MACE-MPA-0 (machine-learned potential) predicts that PbHfO3 (lead hafnium oxide) (Amm2) has a volume per atom of 14.6 Å³ per atom. As measured, PbHfO3 (Pbam) has a volume of 14.10 Å³/atom (100 K, diffraction).

B3LYP predicts that 3C-SiC (F-43m) (+1.2% shear strain between [001] and [110]) (remark: doubtful: it includes the strain energy of another functional's geometry) has a strain energy of 1.219 meV/atom.

DFT-PBEsol predicts that GeSi9 (R3m) (uniaxially strained by +1.6% along [0001]) has an average transverse strain of -0.281 %.

MACE-MPA-0 (machine-learned potential) gives Sr2HfPbO6 (strontium hafnium lead oxide) (C2/m) a B0 of 142 GPa.

DFT-PBEsol gives VNbO4 (vanadium niobium oxide) (Cmmm) (uniaxially strained by -1% along [100]) a D(E) averaged from about 0.2 eV below to about 0.2 eV above EF of 0.601 states/eV per atom, a spin polarization P close to the Fermi level of 84.04 %, a maximum site-projected spin moment of 1.500 μB, a strain energy of 1.830 meV/atom and an axial stress under uniaxial loading (tensile positive) of -4.599 GPa.

DFT-PBE gives CuGe3Te4 (Cmmm) (at 4 GPa) a unit-cell edge length a of 8.081 Å, a cell length b of 11.49 Å, a lattice parameter c of 4.064 Å, a crystallographic density Dx of 6.970 g/cm^3, an avg. NN distance rNN of 2.829 Å and a shortest Cu–neighbor distance in the first coordination shell of 2.788 Å.

SevenNet-l3i5 (machine-learned potential) gives NaInS2 (Pna21) a lowest ω_opt(Γ) (< 0 if imaginary) of 50.62 cm^-1.

DFT-PBE gives Tl3ClBr2 (P-6m2) (+2.4% isotropic strain within the (0001) plane) a unit-cell edge length a of 4.696 Å, a lattice parameter c of 12.03 Å, a crystallographic density Dx of 5.845 g/cm^3, an avg. NN distance rNN of 3.354 Å, a shortest Cl–neighbor distance in the first coordination shell of 3.308 Å and a d_max from Cl to its first coordination shell of 3.308 Å.